We ran PBE on Sr2MgB2O6 (C2/m) and found that its lattice constant a is 9.120 Å, its length of lattice vector b is 5.187 Å, its unit cell dimension c is 6.201 Å, its density is 4.095 g/cm^3, its mean nearest-neighbour distance is 1.672 Å and its angle β between the conventional lattice vectors a and c is 118.7 degrees. As measured, it has a = 9.046, b = 5.158, c = 6.103 Å (single crystal, 113 K, single-crystal X-ray diffraction, on the paper's own axes).
When orthorhombic Al4BiSb3 (Pmm2, #25) is calculated with PBEsol, the S-wave velocity of the polycrystalline material is 2.407 km s⁻¹ and the θ_D^el is 256.9 K.
When trigonal AlAs3BGa (11-20) (P3m1, #156) (9.6 Å thin film) is calculated with SCAN (remark: doubtful: it includes the strain energy of another functional's geometry), the specific surface energy is 0.6 J/m².
We ran optB88-vdW on trigonal AgIn (11-20) (P3m1, #156) (9.8 Å thin film) and found that its electron work function is 4.1 eV.
We ran r2SCAN on a V(O)[0] center (site 3 of 3) in orthorhombic ordered Ge0.25Si0.75O2 (Cmmm, #65) (24-atom cell, μ_i = μ_i(pure element)) (remark: doubtful: it includes the strain energy of another functional's geometry) and found that its defect formation energy is 6.9 eV.
When cubic AgW3 (Fm-3m, #225) is calculated with EAM (force field) (remark: doubtful: the cell and its end members may not have kept one structure), the mixing energy relative to W and Ag in the Im-3m structure is 477.8 meV per atom.
We ran rSCAN on orthorhombic CoGe6Ni2 (Immm, #71) and found that its density of states N(E) averaged over approximately E_F ± 0.4 eV is 0.345 states/eV per atom.
We ran r2SCAN on an isolated sheet of monoclinic HfPtS2Se2 (Pm, #6) (2-layer stack) (remark: doubtful) and found that its electron affinity χ is 5.6 eV.
We ran r2SCAN on tetragonal CoRuTa2 (110) (P4/mmm, #123) (8.5 Å thin film) and found that its density of states N(E) averaged over approximately E_F ± 0.2 eV is 0.817 states/eV per atom.
We ran RPBE on a V(O)[0] center (next to 4 Mg and 2 Zn) in cubic ordered Mg0.75Zn0.25O (Pm-3m, #221) (32-atom cell, μ_i = μ_i(pure element)) (remark: doubtful: it includes the strain energy of another functional's geometry) and found that its defect formation energy is 5.3 eV.
We ran r2SCAN on rhombohedral C2SiW (11-20) (R3m, #160) (9.3 Å thin film) and found that its electron work function is 4.6 eV.
When Li2GeO3 (Cmc21) is calculated with PBEsol, the lattice constant a is 9.612 Å, the length of lattice vector b is 5.464 Å, the unit cell dimension c is 4.855 Å, the density is 3.504 g/cm^3, the mean nearest-neighbour distance is 1.809 Å and the avg. distance from Ge to its 4 NNs is 1.777 Å. Experiment gives it a = 9.634, b = 5.481, c = 4.843 Å (diffraction, on the paper's own axes) and a density of 3.49 g/cm³ (single crystal).
When orthorhombic CdMg2O4Zn (Amm2, #38) is calculated with PBEsol, the static ε_r is 7.
We ran LDA on 4H-zinc(II) sulfide (11-20) (9.5 Å thin film) and found that its IP is 6.2 eV. In the lab, ZnS (phase not stated) shows an ionisation energy of 7.5 eV.
When a V(Sr)[0] center in tetragonal AsHSr2 (P4/mmm, #123) (32 atoms per supercell) is calculated with PBE, the density of states N(E) averaged over approximately E_F ± 0.4 eV is 0.190 states/eV per atom.
We ran PBEsol on TaNbP2 (Pc) and found that its V/N is 16 Å3/atom.
When an isolated sheet of monoclinic Cl2NbS2 (C2/m, #12) (2-layer stack) is calculated with SevenNet-0+D3(BJ) (machine-learned potential), the cleaving energy is 0.3 J/m².
We ran MACE-MPA-0+D3(BJ) (machine-learned potential) on InGa5Te5Se (Cm) and found that its V/N is 29 Å3/atom.
We ran r2SCAN+rVV10 on an isolated sheet of 1T-chromium ditelluride (1 ML) and found that its electron work function is 5.7 eV.
We ran PET-OMAD-S (machine-learned potential) on PbSnSTe (R3m) and found that its V/N is 28 Å3/atom.
We ran r2SCAN on monoclinic Ni5Pd (001) (P2/m, #10) (12.2 Å thin film) and found that its electron work function is 4.8 eV.
When cubic ordered Al0.75Ga0.25As (Pm-3m, #221) is calculated with PBE, the bulk modulus B is 79 GPa.
We ran PBE on Mg3Cu2Ag3 (C222) (remark: doubtful: it includes the strain energy of another functional's geometry) and found that its ΔH_mix relative to Mg3Cu5 (C222) and Mg3Ag5 (C222) is 23.79 meV per atom.
When cubic Cu2Ni (Fm-3m, #225) is calculated with LDA, the lattice constant a is 5.318 Å.
We ran PBE0 on trigonal Br3CdCl3Cs2Zn (P3m1, #156) (remark: doubtful: it includes the strain energy of another functional's geometry) and found that its ΔH_mix relative to Cs2Cd2Cl3Br3 (P-6m2) and Cs2Zn2Cl3Br3 (P-6m2) is 3.290 meV per atom.
When an isolated sheet of 4H-cadmium diiodide (3-layer stack) is calculated with HSE06@PBE, the electron affinity χ is 3.7 eV.
When gamma-nickel (001) (8.7 Å thin film) is calculated with PBEsol, the electron work function is 5.1 eV. In experiments on the (001) surface of Ni (Fm-3m), the work function is 5.22 eV ((001) face).
When In5P4Sb (R3m) is calculated with PET-OMAD-S+D3(BJ) (machine-learned potential), the V/N is 26 Å3/atom.
When a Rh(Ru)[0] center in tetragonal AlRhRu (I4mm, #107) (27 atoms per supercell) is calculated with PBE, the average nearest-neighbor outward relaxation at the defect site is 0.022 Å and the maximum host-atom displacement is 0.058 Å.
When FeB-type titanium monosilicide (001) (Pnma, #62) (7.4 Å thin film) is calculated with PBE (remark: doubtful: it includes the strain energy of another functional's geometry), the specific surface energy is 2.4 J/m².
We ran LDA on HfSnS2Se2 (Pm) and found that its V/N is 23 Å3/atom.
When a sheet of rhombohedral graphite (C) (R-3m) (5 layers) is calculated with rev-vdW-DF2, the mean nearest-neighbour distance is 1.423 Å, the separation of the outermost nuclei along the surface normal is 13.27 Å and the average spacing between neighboring layers is 3.318 Å.